First-principles data

HSE06 + SOC run on Sr2BaSb2 [P-3m1], holes finished: absolute Seebeck coefficient S(T = 600 K) at doping level N = 1e+18 cm⁻³ = 612 uV/K, absolute Seebeck coefficient S(T = 600 K) at doping level N = 1e+19 cm⁻³ = 415 uV/K, absolute Seebeck coefficient S(T = 600 K) at doping level N = 1e+20 cm⁻³ = 232 uV/K, absolute Seebeck coefficient S(T = 600 K) at doping level N = 1e+21 cm⁻³ = 105 uV/K
r2SCAN + SOC run on Ruddlesden–Popper Ti3Ag2La2O10, holes finished: absolute Seebeck coefficient S(T = 900 K) at doping level N = 1e+18 cm⁻³ = 892 uV/K, absolute Seebeck coefficient S(T = 900 K) at doping level N = 1e+19 cm⁻³ = 694 uV/K, absolute Seebeck coefficient S(T = 900 K) at doping level N = 1e+20 cm⁻³ = 495 uV/K, absolute Seebeck coefficient S(T = 900 K) at doping level N = 1e+21 cm⁻³ = 296 uV/K
r2SCAN meta-GGA run on Ca3Co4Sn13 [Pm-3n] finished: wavenumber shift per unit pressure of the highest-lying mode = 5.9 cm-1/GPa, −∂ln ν/∂ln V for the topmost phonon mode = 2.03, minimum mode Grüneisen parameter for frequencies at or above 50 cm-1 = 0.8, K0 = 76 GPa
HSE06 + SOC run on Rb3Sb2Br9 [P-3m1], holes finished: absolute Seebeck coefficient S(T = 300 K) at doping level N = 1e+18 cm⁻³ = 531 uV/K, absolute Seebeck coefficient S(T = 300 K) at doping level N = 1e+19 cm⁻³ = 333 uV/K, absolute Seebeck coefficient S(T = 300 K) at doping level N = 1e+20 cm⁻³ = 140 uV/K, absolute Seebeck coefficient S(T = 300 K) at doping level N = 1e+21 cm⁻³ = 26 uV/K
HSE06 + SOC run on Ga2ZnGeN4 [I-42m], holes finished: absolute Seebeck coefficient S(T = 300 K) at doping level N = 1e+18 cm⁻³ = 585 uV/K, absolute Seebeck coefficient S(T = 300 K) at doping level N = 1e+19 cm⁻³ = 391 uV/K, absolute Seebeck coefficient S(T = 300 K) at doping level N = 1e+20 cm⁻³ = 219 uV/K, absolute Seebeck coefficient S(T = 300 K) at doping level N = 1e+21 cm⁻³ = 88 uV/K
r2SCAN meta-GGA run on Al2ZnSiO6 [C2/c] finished: mean Zn on-site force constant = 189 N/m, mean Al on-site force constant = 470 N/m, mean Si on-site force constant = 779 N/m, mean O on-site force constant = 341 N/m
r2SCAN meta-GGA run on BaCr4S7 [P21/c], at 600 K finished: lattice thermal conductivity κL of an individual 100 nm crystallite along the a axis = 0.72 W/m-K, intragrain lattice thermal conductivity along b for a grain size of 100 nm = 0.68 W/m-K, lattice thermal conductivity along the c axis within a single 100 nm grain = 1.1 W/m-K
HSE06 + SOC run on Pt2SeS [P-4m2], electron transport finished: absolute Seebeck coefficient S(T = 600 K) at doping level N = 1e+18 cm⁻³ = -634 uV/K, absolute Seebeck coefficient S(T = 600 K) at doping level N = 1e+19 cm⁻³ = -436 uV/K, absolute Seebeck coefficient S(T = 600 K) at doping level N = 1e+20 cm⁻³ = -244 uV/K, absolute Seebeck coefficient S(T = 600 K) at doping level N = 1e+21 cm⁻³ = -88 uV/K
r2SCAN + SOC run on Re2SbO6 [C2/c], holes (remark: The undoped crystal's own electrons and holes change the coefficient by 10 μV/K or more up to 10²¹ per cm³ at 300 K, up to 10²¹ at 600 K and up to 10²¹ at 900 K, and the second set's often at heavier doping and lower temperature too. Those values, of which some even have their sign reversed, hang on the overlap, and on giving electrons and holes the same relaxation time. r2SCAN can close a real gap. HSE06 gives these bands no gap) finished: absolute Seebeck coefficient S(T = 300 K) at doping level N = 1e+18 cm⁻³ = -9 uV/K, absolute Seebeck coefficient S(T = 300 K) at doping level N = 1e+19 cm⁻³ = -9 uV/K, absolute Seebeck coefficient S(T = 300 K) at doping level N = 1e+20 cm⁻³ = -9 uV/K, absolute Seebeck coefficient S(T = 300 K) at doping level N = 1e+21 cm⁻³ = -14 uV/K
r2SCAN meta-GGA run on Ga2ZnSeS3 [P1] finished: computed Eg^dir = 2.60 eV
r2SCAN meta-GGA run on Be2ZnTe3 [Cc] finished: stiffness coefficient c46 = -9.2 GPa
r2SCAN and PBEsol run on BiGdO4 [C2/c] finished: εs = 19.6
r2SCAN + SOC run on Ti2SrO5 [C2], electron transport finished: maximum PF/τ at 300 K = 4.8 ×10¹⁰ W/(m K² s), maximum PF/τ at 600 K = 12 ×10¹⁰ W/(m K² s), maximum PF/τ at 900 K = 19 ×10¹⁰ W/(m K² s)
r2SCAN meta-GGA run on W2YKO8 [C2/c] finished: ε_inf = 4.02, ionic contribution to the dielectric constant = 8.66, refractive index = 2.01, birefringence δ = 0.075, optical reflectivity at photon energies below Eg = 0.112, clamped-ion polarisability = 18.9 Å³ per formula unit; vs lab value: refractive index = 2.053 (at 1060 nm, greatest principal value, Sellmeier fit to minimum-deviation measurements)
HSE06 hybrid DFT run on Ti3Sr2O8 [C2/m] finished: ε_inf = 4.02, refractive index = 2.01, birefringence δ = 0.250, optical reflectivity at photon energies below Eg = 0.112, clamped-ion polarisability = 20.7 Å³ per formula unit
r2SCAN+rVV10 run on BiGa2Se4 [P4/nnc] finished: mean Bi on-site force constant = 86 N/m, mean Ga on-site force constant = 158 N/m, mean Se on-site force constant = 119 N/m
HSE06 + SOC run on Bi2O2Se [I4/mmm] finished: S_undoped(600 K) with DOS scattering = -658 uV/K, S_undoped(900 K) with DOS scattering = -427 uV/K
HSE06 + SOC run on CaGeO3 [C2/c], holes finished: absolute Seebeck coefficient S(T = 900 K) at doping level N = 1e+18 cm⁻³ = 788 uV/K, absolute Seebeck coefficient S(T = 900 K) at doping level N = 1e+19 cm⁻³ = 589 uV/K, absolute Seebeck coefficient S(T = 900 K) at doping level N = 1e+20 cm⁻³ = 391 uV/K, absolute Seebeck coefficient S(T = 900 K) at doping level N = 1e+21 cm⁻³ = 194 uV/K
r2SCAN meta-GGA run on LaAs2P3 [P21/m], evaluated at temperature T = 300 K finished: lattice thermal conductivity κL of an individual 100 nm crystallite along the a axis = 1.1 W/m-K, intragrain lattice thermal conductivity along b for a grain size of 100 nm = 2.7 W/m-K, lattice thermal conductivity along the c axis within a single 100 nm grain = 2.1 W/m-K
HSE06 + SOC run on Sn2GeF6 [P-1], holes finished: maximum PF/τ at 300 K = 10 ×10¹⁰ W/(m K² s), maximum PF/τ at 600 K = 19 ×10¹⁰ W/(m K² s), maximum PF/τ at 900 K = 25 ×10¹⁰ W/(m K² s)
r2SCAN meta-GGA run on V4Ag2CaO12 [P4/nbm], evaluated at temperature T = 600 K finished: lattice thermal conductivity κL of an individual 100 nm crystallite along the a axis = 1.2 W/m-K, intragrain lattice thermal conductivity along b for a grain size of 100 nm = 1.2 W/m-K, lattice thermal conductivity along the c axis within a single 100 nm grain = 1.1 W/m-K
r2SCAN+U and PBEsol+U run on IrNiSr2O6 [P1] (remark: signs depend on the cell's orientation) finished: piezoelectric stress coefficient e31 = 0.07 C m⁻², piezoelectric stress coefficient e32 = -0.09 C m⁻², piezoelectric stress coefficient e33 = 0.00 C m⁻², piezoelectric stress coefficient e34 = -0.14 C m⁻², piezoelectric stress coefficient e35 = 0.24 C m⁻², piezoelectric stress coefficient e36 = 0.11 C m⁻²
HSE06 + SOC run on Cd(N2H5)2(SO4)2 [P-1], electrons finished: absolute Seebeck coefficient S(T = 300 K) at doping level N = 1e+18 cm⁻³ = -472 uV/K, absolute Seebeck coefficient S(T = 300 K) at doping level N = 1e+19 cm⁻³ = -277 uV/K, absolute Seebeck coefficient S(T = 300 K) at doping level N = 1e+20 cm⁻³ = -108 uV/K, absolute Seebeck coefficient S(T = 300 K) at doping level N = 1e+21 cm⁻³ = -25 uV/K
r2SCAN+rVV10 run on InLaTe2 [Amm2] finished: average vibrational frequency of the lanthanum atoms = 103 cm⁻¹, average vibrational frequency of the indium atoms = 87 cm⁻¹, average vibrational frequency of the tellurium atoms = 97 cm⁻¹
r2SCAN+rVV10 run on In4As3P [Pmm2], evaluated at temperature T = 600 K finished: third- to second-order force ratio F3/F2 in percent at classical thermal displacements = 25, 100 × τ_4ph⁻¹/τ_total⁻¹ for heat-carrying modes = 41, Wigner coherence term as a percentage of total κL = 1
r2SCAN meta-GGA run on W3Lu2O12 [C2/c] (remark: without LO-TO splitting) finished: highest Γ-point phonon frequency = 952 cm⁻¹
r2SCAN and r2SCAN+rVV10 run on WTe2 [R3m] finished: ε_inf = 14.3, ionic contribution to the dielectric constant = 0.66, refractive index = 3.78, birefringence δ = 1.380, optical reflectivity at photon energies below Eg = 0.338, clamped-ion polarisability = 15.1 Å³ per formula unit
r2SCAN + SOC run on AlGaAg2Se4 [I-4], holes finished: maximum S²σ/τ at 300 K for abs(S) ≥ 100 μV/K = 14 ×10¹⁰ W/(m K² s)
r2SCAN+rVV10 run on Bi4As2S3 [P-3m1] (remark: has imaginary modes) finished: ω_max = 245 cm⁻¹
r2SCAN meta-GGA run on InLuO3 [P63cm], evaluated at temperature T = 300 K finished: third- to second-order force ratio F3/F2 in percent at classical thermal displacements = 16, 100 × τ_4ph⁻¹/τ_total⁻¹ for heat-carrying modes = 4, Wigner coherence term as a percentage of total κL = 5
r2SCAN + SOC run on WYB4 [Pbam] (remark: The undoped crystal's own electrons and holes change the coefficient by 10 μV/K or more up to 10¹⁸ per cm³ at 300 K, up to 10¹⁹ at 600 K and up to 10²⁰ at 900 K, and the second set's often at heavier doping and lower temperature too. Those values, of which some even have their sign reversed, hang on the gap, and on giving electrons and holes the same relaxation time. r2SCAN usually makes a gap too narrow. HSE06 gives these bands a gap of 0.44 eV) finished: σc/τ (undoped, 300 K) = 0.042 ×10¹⁸ per Ω m s, σc/τ (undoped, 600 K) = 1.8 ×10¹⁸ per Ω m s, σc/τ (undoped, 900 K) = 7.4 ×10¹⁸ per Ω m s
r2SCAN meta-GGA run on Ca2CuRh3O8 [Cm], at 600 K finished: κL = 4.5 W/m-K, lattice contribution to thermal conductivity in the isotopically pure limit = 4.6 W/m-K, lattice thermal conductivity at a crystallite size of 100 nm = 3.3 W/m-K, thermal diffusivity α (lattice only) = 1.5 mm²/s, volumetric heat capacity at constant volume = 3.05 MJ/(m³ K), heat-capacity-weighted anharmonic linewidth-to-frequency ratio in percent = 2.1